First-principles data

With GFN1-xTB (tight binding), we obtain for WS3 in No. 191 a volume per atom of 27.6 Å3/atom.
Calculations on Fe5Rh4Ni in P4/m with MACE-MPA-0 (machine-learned potential) yield a C44 of 108.1 GPa, a νH of 0.378, a longitudinal sound velocity vl (polycrystalline) of 5.286 km/s, a polycrystalline shear wave velocity of 2.340 km/s and a Debye temperature from elastic constants of 331.4 K.
Calculations on Hf8C5 in No. 166 with SevenNet-l3i5 (machine-learned potential) yield a Voigt–Reuss–Hill shear modulus of 85.69 GPa, an E_VRH of 219.4 GPa, a C11 of 293.4 GPa, a C12 of 109.5 GPa, a C13 of 105.1 GPa and a C33 of 272.6 GPa.
With optB88-vdW, we obtain for GeSi4C5 in P3m1 a theoretical lowest direct band-gap energy E_dir of 3.111 eV.
With DFT-LDA, we obtain for Sc2Ge2Se5 in No. 164 an enthalpy of formation of -1.03 eV atom⁻¹.
Calculations on PbMg5 in No. 155 (at the lattice parameters of Mg5Au) with r²SCAN yield an average nearest-neighbor distance ⟨dNN⟩ of 3.007 Å and an average distance from the Pb site to its 12 nearest neighbors of 3.041 Å.
Calculations on GeSiO4 in No. 216 with DFT-LDA yield a theoretical band gap Eg of 4.24 eV.
Calculations on TiFe2O5 in No. 36 (uniaxial [100] strain of +1.5%) with GGA-PBE yield a hole conductivity effective mass (directional harmonic mean) of 1.501 mₑ, a maximum site-projected spin moment of 3.870 μ_B, a strain-induced change in total energy of 1.146 meV per atom and a uniaxial stress σ (positive in tension) of 2.176 GPa.
Calculations on Sn3SiGe2 in No. 44 (under biaxial strain of +2% in the (001) plane, other dimensions fixed) with GGA-PBEsol (remark: doubtful) yield an average DOS within approximately ±0.2 eV of the Fermi level of 0.104 states/eV per atom.
Calculations on In4Sb3P in No. 215 (uniaxial [110] strain of +1.5%) with r²SCAN yield a strain-induced change in total energy of 1.364 meV per atom and a uniaxial stress σ (positive in tension) of 0.902 GPa.
Calculations on Mo3WSeTe7 in No. 6 (under biaxial strain of +2.4% in the (001) plane, other dimensions fixed) with r2SCAN+D3(BJ) yield an average DOS within approximately ±0.4 eV of the Fermi level of 0.317 states/eV per atom and a half-trace of the in-plane stress tensor (compression negative) of 3.901 GPa.
With PBE+D3(BJ), we obtain for SbGaSe2Te in Cm (+2% biaxial strain in the (100) plane) (remark: doubtful) an average DOS within approximately ±0.2 eV of the Fermi level of 0.158 states/eV per atom.
Calculations on Ba2SnTiO6 in P4/mmm (+0.8% biaxial strain in the (001) plane) with rigid-ion Morse (force field) yield a strain-induced change in total energy of 1.367 meV per atom and a half-trace of the in-plane stress tensor (compression negative) of 2.012 GPa.
With r²SCAN, we obtain for δ′-NbN in P63/mmc (at 5 GPa) a volume per atom of 10.7 Å3/atom. In the lab, NbN (P63/mmc) at ambient pressure shows a volume of 10.55 Å³/atom (diffraction).
With GGA-PBEsol, we obtain for a two-dimensional structure of Sb2S3 (uniaxial strain of +2.4% parallel to the shortest primitive vector) a theoretical lowest direct band-gap energy E_dir of 0.919 eV.
With LAK, we obtain for ZrSn2O in Cmmm a theoretical band gap Eg of 0.00 eV.